First-principles data

| Crystal | Space group | System | Functional | Remark | Result | expt. |
|---|---|---|---|---|---|---|
| Cu2TiTe3 | P21/m | isolated sheet, 1-layer-thick film | r²SCAN+SOC | doubtful: it includes the strain energy of another functional's geometry | E_f -0.46 eV/atom | - |
| TiAuAl | I4mm | Pb substituting for Al, 1 in 9 | r²SCAN | - | substitution energy 1.84 eV | - |
| In2Sn3S7 | P21/m | neutral sulfur vacancy (VS) (site 6 of 7), 48-atom simulation cell, with respect to the elemental phases | rev-vdW-DF2 | doubtful: it includes the strain energy of another functional's geometry | E_f 1.71 eV | - |
| (101)-oriented Ca5PdAg4 surface | P4/mmm | thickness t = 10.6 Å | HISS | - | workfunction 3.18 eV | - |
| In2Ga4AlSb7 | Imm2 | substitutional selenium impurity at the antimony site (SeSb) (next to 1 Ga and 3 In), substitution level 1/14 | r²SCAN+SOC | doubtful: it includes the strain energy of another functional's geometry | substitution energy -0.17 eV | - |
| AgInTe2 | R3m | - | PET-MAD-S 1.6 (machine-learned potential) | - | volume 34.1 Å³/atom | AgInTe2 (I-42d): volume = 33.02 Å³/atom (diffraction) |
| (100)-oriented RuRhCo surface | I4mm | thickness t = 9.2 Å | r²SCAN | doubtful: it includes the strain energy of another functional's geometry | γ_surf 2.54 J m-2 | - |
| monoclinic LaTaO4 | - | substitutional lead impurity at the tantalum site (PbTa), 12.5% Pb doping | r²SCAN+rVV10 | - | total magnetization of the cell 1 μ_B; highest spin magnetic moment among all atomic sites 0.439 μ_B | - |
| ScCoTiSi2 | C2/m | substitutional manganese impurity at the cobalt site (MnCo), substitution level 1/6 | r²SCAN | - | electronic density of states near the Fermi level (within about 0.4 eV) 0.600 states/eV per atom | - |
| La2CrAl3 | P63/mmc | substitutional tungsten impurity at the chromium site (WCr), substitution level 1/6 | PBEsol+DMFT | - | largest lasting magnetic moment of any d shell in the paramagnetic regime 4.062 μ_B; largest instantaneous d-shell magnetic moment 4.198 μ_B | - |
| In3GaAl2P6 | Pm | neutral antisite gallium on the aluminum sublattice (GaAl) (site 1 of 2), 24-atom host supercell | r²SCAN | - | mean outward displacement of first-shell atoms from the defect site 0.002 angstrom; maximum displacement of a host atom from its unrelaxed position 0.005 angstrom | - |
| Ti2NbSn | P42/mmc | substitutional arsenic impurity at the tin site (AsSn), substitution level 1/8 | OFR2 | doubtful: it includes the strain energy of another functional's geometry | substitution energy -0.76 eV | - |
| (110)-oriented TaCu2Al surface | P4mm | thickness t = 6.0 Å | HSE06 | - | electronic density of states near the Fermi level (within about 0.2 eV) 0.433 states/eV per atom | - |
| (001)-oriented SrIrO4 surface | C2/c | thickness t = 5.1 Å | MACE-MPA-0 (machine-learned potential) | - | γ_surf 0.50 J m-2 | - |
| CaV2O6 | C2/m | substitutional rhenium impurity at the vanadium site (Re_V), 16.7% Re doping | TPSS | - | computed widest gap in the density of states around E_F 2.038 eV; computed electronic gap between occupied and empty levels 0.000 eV | - |
| (100)-oriented YZrBi surface | I4/mmm | thickness t = 8.5 Å | optB86b-vdW | - | workfunction 3.81 eV | - |